InGa2Al3N6 (P3m1), -3% uniaxial strain along [0001] by DFT (PBEsol) → calculated bandgap 1.45 eV
Ge9Si (I-4m2), +1.12% shear strain between [001] and [110] by DFT (PBE) → calculated bandgap 0.00 eV
HfZr₂GeO₈ (#38), under 6 GPa by DFT (PBEsol) → calculated bandgap 2.67 eV
ScInO₃ (#155), (0001)-plane biaxial strain: +2%, cell clamped out of plane by PW91 → calculated bandgap 2.66 eV
LaLuH₆ (#166) by WC → calculated bandgap 0.00 eV
Ga₂AlAs₃ (#44), ε_biax = +3% in the (001) plane by HSE06@PBE → calculated bandgap 1.14 eV
Ga₂AlN₃ (#156) by HSE06@PBE → calculated bandgap 3.76 eV; vs experiment: Ga2AlN3 (alloy, P63mc): band gap 4.09 eV (film, photoluminescence peak)
ordered Sc₀.₅Ga₀.₅N (#123), ε_biax = +0.5% in the (100) plane by DFT (PBEsol) → calculated bandgap 0.00 eV
AuSbS₂ (#12), under 1.5 GPa by DFT (r2SCAN) → calculated bandgap 0.00 eV
Ga3AlB2N6 (Cm) by DFT (r2SCAN) → calculated bandgap 3.22 eV
NaLaZr₂O₆ (#51), Pmma site ordering, fraction of unlike pairs = 33% by DFT (PBEsol) → calculated bandgap 3.61 eV
high-temperature clinoenstatite (MgSiO3) (C2/c) by PBEsol0 → calculated bandgap 6.90 eV; vs experiment: MgSiO3 (enstatite, Pbca): band gap 8.8 eV (300 K, normal-incidence specular reflectance)
InAlPAs (#156), (0001)-plane biaxial strain: -2.4%, cell clamped out of plane by HSE06@PBE → calculated bandgap 1.41 eV
Ga₃Ge₂ (#127) by optB88-vdW → calculated bandgap 0.00 eV
Sb₂Se₂Te (#160), (0001)-plane biaxial strain: +2%, cell clamped out of plane by HSE06@PBE → calculated bandgap 0.28 eV
ordered Mg₀.₅Zn₀.₅O (#156), ε_biax = +1% in the (0001) plane by DFT (LDA) → calculated bandgap 1.49 eV; vs experiment: Mg0.5Zn0.5O (alloy, P63mc): band gap 4.5 eV (film)